Simulation summary

Q: What does r2SCAN give for MgPrRh in Pnma (remark: 4f levels left out)?
A: The computed band gap is 0.00 eV.

Task: estimate the r2SCAN+rVV10 result for CdCs3Te3 in P-1.
Answer: computed band gap 1.35 eV

Q: What does HSE06 give for Pb2SeBr2 in P-3m1?
A: The computed band gap is 2.00 eV.

Task: estimate the HSE06 result for WBe16Sn7Ge8As32 in P-4.
Answer: computed band gap 1.08 eV

Task: estimate the r2SCAN+U result for Cu2NiO6Te in Ibca.
Answer: computed band gap 1.85 eV

Task: estimate the G0W0 with spin-orbit coupling result for BiInTe in Pnma.
Answer: computed band gap 0.51 eV

Q: What does HSE06 give for Ca48Ge7O64Ti in Fm-3m?
A: The computed band gap is 4.52 eV.

Q: What does HSE06 give for CdHg4Te5 in I-4m2?
A: The computed band gap is 0.23 eV.
When CdHg4Te5 (alloy, F-43m) is measured, the band gap is 0.15 eV (295 K, standard empirical value).

Q: What does HSE06 give for Hg2MgTe3 in Cc?
A: The computed band gap is 0.99 eV.

Q: What does HSE06+D3 give for BiIn15S48Sc16 in P1?
A: The computed band gap is 2.60 eV.

Task: estimate the r2SCAN+U result for O9V2Zn4 in P2_1.
Answer: computed band gap 2.75 eV

Task: estimate the HSE06 result for Ca7MgO24Ti8 in I-4m2.
Answer: computed band gap 3.91 eV